Computed values

r2SCAN gives SrEr<sub>2</sub>O<sub>4</sub> (Pnma) a lattice thermal conductivity in its best direction at 300 K by the Boltzmann equation in r2SCAN of 9.27 W/(m K) and a rise in the lattice thermal conductivity in r2SCAN at 300 K with one isotope of each element of 0.57 %.

r2SCAN predicts that Sr<sub>2</sub>ScGaO<sub>5</sub> (Ima2) has a lattice thermal conductivity in its best direction at 300 K by the Boltzmann equation in r2SCAN of 3.18 W/(m K).

r2SCAN gives Al<sub>2</sub>(CN<sub>2</sub>)C (P-4m2) (temperature: 300) a lattice thermal conductivity in its best direction at 300 K by the Boltzmann equation in r2SCAN of 62.95 W/(m K), a mean lattice thermal conductivity with one isotope of each element at 300 K by the Boltzmann equation in r2SCAN of 54.08 W/(m K), a share of the heat-carrying phonons' scattering that is by four-phonon collisions at 300 K by the Boltzmann equation in r2SCAN of 24.0 %, a free path beyond which half of the heat is carried at 300 K by the Boltzmann equation in r2SCAN of 58.0 nm, a lattice thermal conductivity along a at 300 K by the Boltzmann equation in r2SCAN of 62.95 W/(m K) and a lattice thermal conductivity along b at 300 K by the Boltzmann equation in r2SCAN of 62.95 W/(m K).

r2SCAN predicts that YAP (YAlO<sub>3</sub>) has a lattice thermal conductivity in its best direction at 300 K by the Boltzmann equation in r2SCAN of 12.29 W/(m K).

r2SCAN gives Sn3Te4 (Cmmm) (temperature: 300) (remark: without scattering by electrons; metallic, and in good metals electrons carry most of the heat; the lattice part leaves out scattering by electrons, so may be too high) a lattice thermal conductivity in its best direction at 300 K by the Boltzmann equation in r2SCAN of 1.37 W/(m K), a mean lattice thermal conductivity with one isotope of each element at 300 K by the Boltzmann equation in r2SCAN of 1.12 W/(m K), a lattice thermal conductivity along a at 300 K by the Boltzmann equation in r2SCAN of 0.90 W/(m K), a lattice thermal conductivity along b at 300 K by the Boltzmann equation in r2SCAN of 1.07 W/(m K) and a lattice thermal conductivity along c at 300 K by the Boltzmann equation in r2SCAN of 1.37 W/(m K).

r2SCAN gives Ca<sub>4</sub>YO(BO<sub>3</sub>)<sub>3</sub> (Cm) a lattice thermal conductivity in its best direction at 300 K by the Boltzmann equation in r2SCAN of 2.22 W/(m K).

r2SCAN predicts that ordered Sr<sub>0.5</sub>Ca<sub>0.5</sub>O<sub>2</sub> (C2) has a lattice thermal conductivity in its best direction at 300 K by the Boltzmann equation in r2SCAN of 6.04 W/(m K).

r2SCAN+rVV10 gives MgHg<sub>2</sub>S<sub>3</sub> (Imm2) a lattice thermal conductivity in its best direction at 300 K by the Boltzmann equation in r2SCAN of 1.61 W/(m K).

r2SCAN gives α-Si3N4 (P31c) (temperature: 300, grain: 1) a lattice thermal conductivity in its best direction at 300 K by the Boltzmann equation in r2SCAN of 183.31 W/(m K), a mean lattice thermal conductivity with one isotope of each element at 300 K by the Boltzmann equation in r2SCAN of 158.25 W/(m K), a share of the heat-carrying phonons' scattering that is by four-phonon collisions at 300 K by the Boltzmann equation in r2SCAN of 1.4 %, a free path beyond which half of the heat is carried at 300 K by the Boltzmann equation in r2SCAN of 665.1 nm, a lattice thermal conductivity along a at 300 K by the Boltzmann equation in r2SCAN of 139.74 W/(m K) and a lattice thermal conductivity along b at 300 K by the Boltzmann equation in r2SCAN of 139.74 W/(m K). Experimentally, Si3N4 (P31c) has a thermal conductivity of 59 W/(m K) (300 K).

r2SCAN predicts that ordered In<sub>0.75</sub>Al<sub>0.25</sub>P (P-43m) has a lattice thermal conductivity in its best direction at 300 K by the Boltzmann equation in r2SCAN of 37.91 W/(m K) and a rise in the lattice thermal conductivity in r2SCAN at 300 K with one isotope of each element of 0.69 %.

r2SCAN gives perovskite HoGaO<sub>3</sub> a lattice thermal conductivity in its best direction at 300 K by the Boltzmann equation in r2SCAN of 7.22 W/(m K).

r2SCAN predicts that HgMoO<sub>4</sub> (P2/c) (temperature: 300) has a lattice thermal conductivity in its best direction at 300 K by the Boltzmann equation in r2SCAN of 2.85 W/(m K), a mean lattice thermal conductivity with one isotope of each element at 300 K by the Boltzmann equation in r2SCAN of 1.89 W/(m K), a share of the heat-carrying phonons' scattering that is by four-phonon collisions at 300 K by the Boltzmann equation in r2SCAN of 12.7 %, a free path beyond which half of the heat is carried at 300 K by the Boltzmann equation in r2SCAN of 2.7 nm, a lattice thermal conductivity along a at 300 K by the Boltzmann equation in r2SCAN of 1.83 W/(m K) and a lattice thermal conductivity along b at 300 K by the Boltzmann equation in r2SCAN of 0.98 W/(m K).

r2SCAN gives Sc<sub>2</sub>TeO<sub>6</sub> (P4<sub>2</sub>/mnm) (temperature: 300) a lattice thermal conductivity in its best direction at 300 K by the Boltzmann equation in r2SCAN of 18.71 W/(m K), a mean lattice thermal conductivity with one isotope of each element at 300 K by the Boltzmann equation in r2SCAN of 18.57 W/(m K), a share of the heat-carrying phonons' scattering that is by four-phonon collisions at 300 K by the Boltzmann equation in r2SCAN of 3.1 %, a free path beyond which half of the heat is carried at 300 K by the Boltzmann equation in r2SCAN of 70.6 nm, a lattice thermal conductivity along a at 300 K by the Boltzmann equation in r2SCAN of 18.11 W/(m K) and a lattice thermal conductivity along b at 300 K by the Boltzmann equation in r2SCAN of 18.11 W/(m K).

r2SCAN gives Rb<sub>2</sub>MgTe<sub>2</sub> (Ibam) a lattice thermal conductivity in its best direction at 300 K by the Boltzmann equation in r2SCAN of 1.03 W/(m K).

r2SCAN+rVV10 gives quartz-type AlAsO<sub>4</sub> a lattice thermal conductivity in its best direction at 300 K by the Boltzmann equation in r2SCAN of 8.06 W/(m K) and a rise in the lattice thermal conductivity in r2SCAN with dispersion forces at 300 K with one isotope of each element of 0.04 %.

r2SCAN gives ordered Mg<sub>0.75</sub>Zn<sub>0.25</sub>Se (Pmn2<sub>1</sub>) (temperature: 300) a lattice thermal conductivity in its best direction at 300 K by the Boltzmann equation in r2SCAN of 12.51 W/(m K), a mean lattice thermal conductivity with one isotope of each element at 300 K by the Boltzmann equation in r2SCAN of 13.01 W/(m K), a share of the heat-carrying phonons' scattering that is by four-phonon collisions at 300 K by the Boltzmann equation in r2SCAN of 14.8 %, a free path beyond which half of the heat is carried at 300 K by the Boltzmann equation in r2SCAN of 123.7 nm, a lattice thermal conductivity along a at 300 K by the Boltzmann equation in r2SCAN of 12.21 W/(m K) and a lattice thermal conductivity along b at 300 K by the Boltzmann equation in r2SCAN of 12.25 W/(m K).

r2SCAN+rVV10 predicts that Sr2CaSb2 (Ibam) has a lattice thermal conductivity in its best direction at 300 K by the Boltzmann equation in r2SCAN of 2.22 W/(m K).

r2SCAN predicts that LuScO<sub>3</sub> (P6<sub>3</sub>cm) has a lattice thermal conductivity in its best direction at 300 K by the Boltzmann equation in r2SCAN of 9.50 W/(m K).

r2SCAN gives diopside (CaMgSi<sub>2</sub>O<sub>6</sub>) a lattice thermal conductivity in its best direction at 300 K by the Boltzmann equation in r2SCAN of 10.69 W/(m K).

r2SCAN+rVV10 gives ZrS<sub>2</sub> (P-3m1) a lattice thermal conductivity in its best direction at 300 K by the Boltzmann equation in r2SCAN of 16.69 W/(m K).

r2SCAN gives calcium ferrite-type CaAl2O4 (Pnma) a lattice thermal conductivity in its best direction at 300 K by the Boltzmann equation in r2SCAN of 22.21 W/(m K).

r2SCAN+rVV10 predicts that Mg<sub>2</sub>CdSe<sub>3</sub> (Cmc2<sub>1</sub>) (temperature: 300) has a lattice thermal conductivity in its best direction at 300 K by the Boltzmann equation in r2SCAN of 6.24 W/(m K), a mean lattice thermal conductivity with one isotope of each element at 300 K by the Boltzmann equation in r2SCAN of 5.59 W/(m K), a share of the heat-carrying phonons' scattering that is by four-phonon collisions in r2SCAN with dispersion forces at 300 K of 16.8 %, a free path beyond which half of the heat is carried at 300 K by the Boltzmann equation in r2SCAN of 103.1 nm, a lattice thermal conductivity along a at 300 K by the Boltzmann equation in r2SCAN of 4.89 W/(m K) and a lattice thermal conductivity along b at 300 K by the Boltzmann equation in r2SCAN of 5.12 W/(m K).

r2SCAN gives cubic spinel CdIn<sub>2</sub>O<sub>4</sub> a lattice thermal conductivity in its best direction at 300 K by the Boltzmann equation in r2SCAN of 16.54 W/(m K).

r2SCAN gives columbite CaNb<sub>2</sub>O<sub>6</sub> a lattice thermal conductivity in its best direction at 300 K by the Boltzmann equation in r2SCAN of 5.77 W/(m K).

r2SCAN+rVV10 gives ordered ZnSnSb<sub>1.5</sub>P<sub>0.5</sub> (C2) a lattice thermal conductivity in its best direction at 300 K by the Boltzmann equation in r2SCAN of 10.94 W/(m K).

r2SCAN predicts that SrAl<sub>2</sub>O<sub>4</sub> (P2<sub>1</sub>/m) has a lattice thermal conductivity in its best direction at 300 K by the Boltzmann equation in r2SCAN of 20.57 W/(m K).

r2SCAN+rVV10 predicts that orthorhombic SiS2 (Ibam) has a lattice thermal conductivity in its best direction at 300 K by the Boltzmann equation in r2SCAN of 35.25 W/(m K).

r2SCAN predicts that Mg6Ge2Si (Immm) has a lattice thermal conductivity in its best direction at 300 K by the Boltzmann equation in r2SCAN of 7.11 W/(m K) and a rise in the lattice thermal conductivity in r2SCAN at 300 K with one isotope of each element of 4.8 %.

r2SCAN predicts that Rh2O3(II)-type In<sub>2</sub>O<sub>3</sub> has a lattice thermal conductivity in its best direction at 300 K by the Boltzmann equation in r2SCAN of 11.97 W/(m K).

r2SCAN gives ordered ZnSn<sub>0.5</sub>Si<sub>0.5</sub>As<sub>2</sub> (I-4) a lattice thermal conductivity in its best direction at 300 K by the Boltzmann equation in r2SCAN of 15.14 W/(m K).

r2SCAN gives HfSnO<sub>4</sub> (P2/c) (temperature: 300) a lattice thermal conductivity in its best direction at 300 K by the Boltzmann equation in r2SCAN of 18.13 W/(m K), a mean lattice thermal conductivity with one isotope of each element at 300 K by the Boltzmann equation in r2SCAN of 16.19 W/(m K), a share of the heat-carrying phonons' scattering that is by four-phonon collisions at 300 K by the Boltzmann equation in r2SCAN of 2.8 %, a free path beyond which half of the heat is carried at 300 K by the Boltzmann equation in r2SCAN of 76.4 nm, a lattice thermal conductivity along a at 300 K by the Boltzmann equation in r2SCAN of 17.02 W/(m K) and a lattice thermal conductivity along b at 300 K by the Boltzmann equation in r2SCAN of 13.01 W/(m K).

r2SCAN predicts that zincblende CdS (F-43m) has a lattice thermal conductivity in its best direction at 300 K by the Boltzmann equation in r2SCAN of 15.21 W/(m K).